Computed values

[HSE06@PBE] zincblende AlAs, (110)-plane biaxial strain: -1.6%: computed electronic band gap = 1.9 eV; vs measured: unstrained AlAs (F-43m): band gap = 2.16 eV (approximate)
[PBEsol] 3C-CSi (space group F-43m, No. 216), +2% strain applied along the [110] axis: computed electronic band gap = 1.1 eV; vs measured: unstrained CSi (β, sphalerite, F-43m): band gap = 2.3 eV (298 K)
[GW (G0W0@PBE)] NaCl-type CaTe, (111) biaxial strain, ε∥ = -3%, ε⊥ = 0: computed electronic band gap = 2.4 eV; vs measured: unstrained CaTe (Fm-3m): optical gap = 4.1 eV
[GW (G0W0@PBE)] trigonal ordered Sc0.5Al0.5N (space group P3m1, No. 156): computed electronic band gap = 4.3 eV
[LAK] cubic AuIn2 (space group Fm-3m, No. 225), under 4 GPa: computed electronic band gap = 0.0 eV; vs measured: AuIn2 (Fm-3m) at ambient pressure: band gap = 0 eV (a metal, no gap)
[MS2] ZB InP: computed electronic band gap = 1.1 eV; vs measured: band gap = 1.35 eV (cubic (-43m))
[GW (G0W0@PBE)] cubic AsB (space group F-43m, No. 216), (001)-plane biaxial strain: +3%: computed electronic band gap = 1.1 eV; vs measured: unstrained AsB (F-43m): band gap = 1.8 eV (approximate value)
[GW (G0W0@PBE)] NaI (space group Fm-3m), at 0.5 GPa: computed electronic band gap = 5.7 eV; vs measured: NaI (Fm-3m) at ambient pressure: band gap = 5.9 eV
[HSE06] trigonal ordered Sc0.5In0.5N (space group P3m1, No. 156): computed electronic band gap = 2.5 eV
[HSE06@PBE] tetragonal ordered Ge0.5Si0.5C (space group P-4m2, No. 115): computed electronic band gap = 2.4 eV
[PBEsol] hexagonal N4SbTaZr2 (space group P-6m2, No. 187): computed electronic band gap = 0.0 eV
[PBEsol] cubic CsK2Sb (space group Fm-3m, No. 225), under 3 GPa: computed electronic band gap = 1.3 eV; vs measured: CsK2Sb (cubic, Fm-3m): band gap = 1.0 eV (p-type photocathode)
[PBE0@PBE] BaSr2Al3Si3H3 (space group R3): computed electronic band gap = 1.6 eV
[GW (G0W0@PBEsol)] rhombohedral BGaP2 (space group R3m, No. 160): computed electronic band gap = 1.0 eV
[GW (G0W0@PBE)] rhombohedral BaF6Ge (space group R-3m, No. 166): computed electronic band gap = 10.1 eV
[r2SCAN] W2GeSi3 (space group P4mm): computed electronic band gap = 0.0 eV
[HSE06@PBE] tetragonal Al2As3B (space group I-4m2, No. 119): computed electronic band gap = 1.5 eV
[GW (G0W0@PBEsol)] rocksalt FNa: computed electronic band gap = 10.6 eV; vs measured: band gap = 11.5 eV
[PBEsol] cubic Ag2AlNi (space group F-43m, No. 216), keeping the NiCu2Al lattice: computed electronic band gap = 0.0 eV
[PBE] rhombohedral CSi7 (space group R3m, No. 160): computed electronic band gap = 0.0 eV
[r2SCAN+D3(BJ)] trigonal GeSSe (space group P3m1, No. 156), -0.5% strain applied along the [0001] axis: computed electronic band gap = 0.3 eV
[PBE] hexagonal diamond Si: computed electronic band gap = 0.5 eV; vs measured: band gap = 1.2 eV (4-layer polytype, optical transmission)
[PBEsol] Hf2TiNbN4 (space group I-4m2): computed electronic band gap = 0.0 eV
[PBE0@PBE] zincite (OZn), +2.25% strain along the [0001] axis, no transverse cell relaxation: computed electronic band gap = 3.2 eV; vs measured: unstrained OZn (P63mc): band gap = 3.3 eV (298 K)
[GW (G0W0@PBE)] cubic AuScSi (space group F-43m, No. 216): computed electronic band gap = 0.5 eV
[HSE06] half-Heusler AlLiSi, (110)-plane biaxial strain: +2%: computed electronic band gap = 0.4 eV
[HSE06@PBE] calcite (CCaO3): computed electronic band gap = 7.2 eV
[LDA] α-LiAlO2 (space group R-3m), +3.38% shear strain between [0001] and [1-100]: computed electronic band gap = 6.4 eV
[PBE] trigonal Ga3Ni2 (space group P-3m1, No. 164), (0001)-plane biaxial strain: +1%: computed electronic band gap = 0.0 eV
[HSE06] antifluorite Na2O, -3% strain along the [001] axis, no transverse cell relaxation: computed electronic band gap = 3.5 eV
[PBE+D3(BJ)+SOC] rhombohedral InNaSe2 (space group R-3m, No. 166), (0001) biaxial strain, ε∥ = -3.6%, ε⊥ = 0: computed electronic band gap = 1.0 eV
[HSE03] tetragonal ordered AlAs0.5Sb0.5 (space group P-4m2, No. 115), (001) biaxial strain, ε∥ = +2%, ε⊥ = 0: computed electronic band gap = 1.2 eV